Calculated properties

With DFT (r2SCAN), we obtain for Ta4RhSi (P4/mcc) an interband ε2 (0.5 eV) of 74, an interband ε2 (0.75 eV) of 53, an interband ε2 (1 eV) of 40, an interband ε2 (1.25 eV) of 36, an interband ε2 (1.5 eV) of 31 and an interband ε2 (2 eV) of 24.
Calculations on tetragonal InZnSc<sub>2</sub> (P4/mmm, #123) with DFT (r2SCAN) yield a resistivity times mean free path along worst axis of 16.1 ×10⁻¹⁶ Ω m².
With DFT (r2SCAN), we obtain for YFe4As12 (Im-3) a volume of 16.7 Å³ per atom.
Calculations on orthorhombic Gd<sub>3</sub>Ba<sub>3</sub>NaSi<sub>6</sub>O<sub>20</sub> (Ama2, #40) with DFT (r2SCAN) yield a nearest neighbours (Si–O) of 1.58 Å, a nearest neighbours (Gd–O) of 2.27 Å, a nearest neighbours (Na–O) of 2.37 Å and a nearest neighbours (Ba–O) of 2.62 Å.
Calculations on trigonal Np<sub>2</sub>NaCs<sub>3</sub>O<sub>9</sub> (P-3m1, #164) with r2SCAN shifted to the HSE06 gap + SOC yield a refractive index at 589 nm (across c) of 2.19 and a refractive index at 589 nm (along c) of 2.20.
With r2SCAN+rVV10, we obtain for monoclinic RhI<sub>3</sub> (C2/m, #12) a calculated least direct gap with spin-orbit coupling of 1.06 eV. Experiment gives it an optical gap of 1.2 eV (powder).
With r2SCAN+rVV10, we obtain for Ba2Pt2Al (R-3m) a field gradient Vzz (Ba) of -4.67 ×10²¹ V/m², a field gradient's asymmetry (Ba) of 0.00, a quadrupole coupling size (Ba) of 26.6 MHz, a highest NQR line (Ba) of 13.3 MHz, a field gradient Vzz (Al) of 2.76 ×10²¹ V/m² and a field gradient's asymmetry (Al) of 0.00.
Calculations on cubic ZnRhTi<sub>6</sub> (Pm-3, #200) with DFT (r2SCAN) yield a mean spins with what they induce (Ti) of 0.63 μB.
Calculations on tetragonal Mn<sub>2</sub>La<sub>2</sub>BaO<sub>7</sub> (I4/mmm, #139) with r2SCAN+U yield a mean Bader basin volume (Ba) of 21.0 Å³, a mean Bader basin volume (La) of 18.2 Å³, a mean Bader basin volume (Mn) of 7.6 Å³ and a mean Bader basin volume (O) of 12.6 Å³.
Calculations on AgVO2(SeO3) (Pbcm) with DFT (r2SCAN) yield an electron mass (along c) of 0.40 m_e and an electron mass (along b) of 6.4 m_e.
Calculations on BaHfH6 (P2/c) with DFT (r2SCAN) yield a field gradient Vzz (Ba) of -13.5 ×10²¹ V/m², a field gradient's asymmetry (Ba) of 0.61, a quadrupole coupling size (Ba) of 77.2 MHz, a highest NQR line (Ba) of 41.0 MHz, a field gradient Vzz (Hf) of 27.1 ×10²¹ V/m² and a field gradient's asymmetry (Hf) of 0.46.
Calculations on monoclinic TiS<sub>2</sub>Cl<sub>2</sub> (C2/m, #12) with r2SCAN+rVV10 yield a hole density of states mass of 6.5 m_e, an effective density of valence states at 300 K of 4.2e+20 per cm³ and a distance to the next valence band of 0.55 eV.
Calculations on triclinic VCdF<sub>6</sub> (P-1, #2) with r2SCAN+U yield an elastic constant (C44) of 27.5 GPa, an elastic constant (C55) of 30.1 GPa, an elastic constant (C66) of 14.2 GPa, an elastic constant (C14) of -13.2 GPa, an elastic constant (C15) of 11.9 GPa and an elastic constant (C16) of -2.3 GPa.
With r2SCAN+rVV10, we obtain for monoclinic GaSr<sub>2</sub>SbP (P2<sub>1</sub>/m, #11) a unscreened plasma energy of free electrons of 2.19 eV, a least unscreened plasma energy over polarisations of 0.71 eV, a lowest plasmon of 12.48 eV, a sunlight absorbed by an opaque piece of 67 %, a daylight through a 10 nm film of 50 % and a width of hyperbolic range of 0.36 eV.
With r2SCAN+rVV10, we obtain for orthorhombic ScGdS<sub>2</sub>I<sub>2</sub> (Pmm2, #25) an electron mass (along b) of 0.92 m_e, an electron mass (along a) of 1.7 m_e and an electron mass (along c) of 14 m_e.
With r2SCAN+rVV10, we obtain for orthorhombic BiClF<sub>2</sub> (Cmcm, #63) a quadrupole coupling size (Cl) of 22.5 MHz, a highest NQR line (Cl) of 11.9 MHz, a field gradient Vzz (F) of -5.61 ×10²¹ V/m² and a field gradient's asymmetry (F) of 0.28.